DFT results

| formula | space group | case | experiment | method | remark | result |
|---|---|---|---|---|---|---|
| SiPb | P63mc | on the lattice of SiIn | - | vdW-DF | - | density of states within about 0.2 eV of the Fermi level 0.197 states/eV per atom; mean Fermi velocity 4.199 10⁵ m/s |
| Na3LiO2 | Pn-3m | - | - | hybrid DFT (HSE06) | - | calculated band gap 4.00 eV |
| Al3GaAs4 | P-43m | +4.5% biaxial strain in the (111) plane, other dimensions held | unstrained Ga0.25Al0.75As (alloy, F-43m): band gap = 2.0 eV (300 K, indirect, Schottky barrier photoresponse) | PBEsol+D3(BJ) | - | calculated band gap 0.38 eV |
| cubic CsPbBr3 | Pm-3m | +1.5% shear strain between [110] and [001] | - | CHGNet 0.3.0+D3(BJ) (machine-learned potential) | without LO-TO splitting | highest zone-center phonon frequency 117 cm⁻¹ |
| ZrTiWC | P-6m2 | - | - | DFT-LDA | - | calculated band gap 0.00 eV |
| CuAu-ordered Ga0.5Al0.5N | - | - | - | DFT (PBEsol) | - | calculated smallest direct gap 2.798 eV |
| rhombohedral Na6CSe | #166 | - | - | PET-OMat-S (machine-learned potential) | - | formation energy 0.14 eV per atom |
| orthorhombic Ga | #64 | under biaxial strain of -1.5% in the (001) plane | unstrained Ga (Cmce): volume = 19.59 Å³/atom (diffraction) | BLYP | - | volume 22.1 Å³ per atom |
| CaSn3Se2S2 | P4/mmm | -2% biaxial strain in the (001) plane | - | DFT-LDA | - | volume 23.4 Å³ per atom |
| trigonal ordered HfS0.5SeTe0.5 | #156 | sheared by +2.25% between the [11-20] and [0001] axes | - | PBE+D3(BJ) | - | energy relative to the unstrained cell 0.539 meV/atom; shear stress 0.316 GPa |
| tetragonal KMnBi intermetallic | #129 | - | - | DFT (PBEsol) | - | calculated smallest direct gap 0.573 eV |
| TaReS2Te2 | P-6m2 | - | - | rev-vdW-DF2 | - | calculated band gap 0.00 eV |